Computed values

We ran PBEsol on the (110) surface of MgLu2Ga (space group Fm-3m) (7.5 Å film) and found that its nearest-neighbor distance averaged over all atoms is 3.007 Å, its separation of the film's two opposite outermost atomic planes is 5.930 Å and its smallest interatomic separation is 2.980 Å. We ran r2SCAN on the silica(110) surface (space group C222_1) (13.0 Å film) and found that its nearest-neighbor distance averaged over all atoms is 1.580 Å, its separation of the film's two opposite outermost atomic planes is 11.46 Å and its smallest interatomic separation is 1.525 Å. We ran PBEsol on Mn replacing Sc (MnSc) in a sheet of BiScSb2Se6 (1 in 4) (remark: doubtful) and found that its E_vac − E_CBM is 5.33 eV. We ran PET-OMAD-S (machine-learned potential) on the (11-20) surface of InAlPSb (space group P3m1) (6.4 Å film) and found that its surface formation energy is 0.44 J m-2. When the Mo2Nb(100) surface (space group Fmmm) (4.8 Å film) is calculated with WC, the electron work function is 3.23 eV. We ran PBE on the (11-20) surface of TaNbC2 (space group P-6m2) (3.7 Å film) and found that its nearest-neighbor distance averaged over all atoms is 2.098 Å, its separation of the film's two opposite outermost atomic planes is 2.965 Å and its smallest interatomic separation is 2.011 Å. We ran r2SCAN on the neutral Mg vacancy (VMg) (site 1 of 2) in SnMg2SiN4 (space group I-4) (32-atom cell, from the pure elements) (remark: doubtful: it includes the strain energy of another functional's geometry) and found that its defect formation enthalpy ΔH_f is 6.76 eV. We ran revPBE+D3(BJ) on rock-salt sodium chloride and found that its average volume per atom is 21.7 Å³/atom. In the lab, it shows a volume of 22.19 Å³/atom (diffraction). We ran HSE03 on a sheet of MnBiSbTe4 (space group R3m) (2 layers) and found that its calculated energy band gap is 0.64 eV. When the Ga2NAs(11-20) surface (space group R3m) (7.2 Å film) is calculated with PBE+D3(BJ) (remark: doubtful: it includes the strain energy of another functional's geometry), the surface formation energy is 0.42 J m-2. When the In5PAs4(100) surface (space group I-4m2) (6.5 Å film) is calculated with PBE, the surface formation energy is 0.51 J m-2. When the (001) surface of TiW (space group P21/m) (15.4 Å film) is calculated with r2SCAN, the surface formation energy is 2.50 J m-2. We ran PBE on the cobalt monoboride(100) surface (space group Pnma) (12.7 Å film) (remark: doubtful) and found that its density of electronic states g(E) within roughly 0.2 eV on either side of the Fermi level is 0.487 states/eV per atom. When the MgGaInO4(11-20) surface (space group R3m) (6.7 Å film) is calculated with PBEsol, the E_vac − E_CBM is 4.28 eV. When the ZnBeS2(11-20) surface (space group R3m) (9.0 Å film) is calculated with PBEsol, the calculated energy band gap is 2.58 eV. We ran PBE on the (10-10) surface of GaAl5N6 (space group P31m) (14.1 Å film) and found that its E_vac − E_CBM is 2.96 eV. We ran r2SCAN on Cu replacing Zn (CuZn) in ZnMgSe2 (space group P3m1) (1 in 9) and found that its cell parameter a is 4.088 Å, its c-axis length is 6.747 Å, its average of the 4 shortest interatomic distances from the doping site is 2.450 Å and its volume change per atom is -0.437 %. When a neutral W-on-Mo antisite (site 3 of 3) in W3Mo5N8 (space group Cm) (32-atom cell) is calculated with PBE, the density of electronic states g(E) within roughly 0.4 eV on either side of the Fermi level is 0.400 states/eV per atom. When RuHfTi4C2N4 (space group C2) is calculated with MACE-MPA-0 (machine-learned potential), the average volume per atom is 10.0 Å³/atom. We ran PBEsol on Ga2V3Nb3 (space group R32) (remark: doubtful) and found that its total magnetic moment per atom is 0.15 μ_B/atom. When the Cd2CaAs2(11-20) surface (space group P-3m1) (4.4 Å film) is calculated with PET-MAD-S 1.6+D3(BJ) (machine-learned potential), the surface formation energy is 0.85 J m-2. When a 2D sheet of BiSbSe2Te (space group R3m) (1 layer) is calculated with optB86b-vdW, the E_vac − E_CBM is 4.82 eV. When Sn2S3Se (space group Cm) is calculated with r²SCAN+D3(BJ), the cell parameter a is 13.66 Å, the length of lattice vector b is 3.702 Å, the c-axis length is 6.404 Å, the crystallographic density D_x is 4.789 g/cc, the nearest-neighbor distance averaged over all atoms is 2.592 Å and the β (conventional cell) is 117.9 °. When a 2D sheet of Ga2SeS (space group P6_3mc) (2 layers) is calculated with HSE06@PBE, the calculated smallest direct gap is 2.527 eV. We ran PBE on the (110) surface of InAlN2 (space group I-42d) (8.3 Å film) and found that its calculated energy band gap is 0.95 eV. When Al0.5In0.5N (alloy, wurtzite, P63mc) is measured, the optical gap is 2.56 eV (film, sputtered on sapphire, degenerate n-type 10^20-10^21 cm-3, Burstein-Moss shifted). When the neutral Si vacancy (VSi) in Sn2Ge5Si (space group R3m) (32-atom cell, from the pure elements) is calculated with PET-OMAD-S (machine-learned potential), the defect formation enthalpy ΔH_f is 1.30 eV. We ran MACE-MPA-0 (machine-learned potential) on hcp gadolinium and found that its average volume per atom is 33.0 Å³/atom. Measurements on Gd (P63/mmc) find a volume of 33.10 Å³/atom (diffraction). We ran MACE-MPA-0+D3(BJ) (machine-learned potential) on a neutral O vacancy (site 2 of 5) in H5As3O10 (space group P-1) (36-atom cell, from the pure elements) and found that its defect formation enthalpy ΔH_f is 3.13 eV. We ran LAK on the neutral Al vacancy (VAl) (5-fold site) in Al4Sr (space group I4/mmm) (25-atom cell, Sr-rich) (remark: doubtful: it includes the strain energy of another functional's geometry) and found that its defect formation enthalpy ΔH_f is 0.89 eV. We ran PBEsol on the Heusler SnCo2Ti(110) surface (space group Fm-3m) (4.2 Å film) and found that its surface formation energy is 1.73 J m-2. We ran PET-OMat-S+D3(BJ) (machine-learned potential) on Ga3AlTe2Se2 (space group Cm) and found that its formation energy from the elements is -0.42 eV atom⁻¹. When Cl substituting for Te in CdZn3S3Te (space group P3m1) (1 in 4) is calculated with r2SCAN, the calculated widest band gap in the vicinity of the Fermi level is 1.159 eV and the calculated ε(lowest unoccupied) − ε(highest occupied) is 0.000 eV.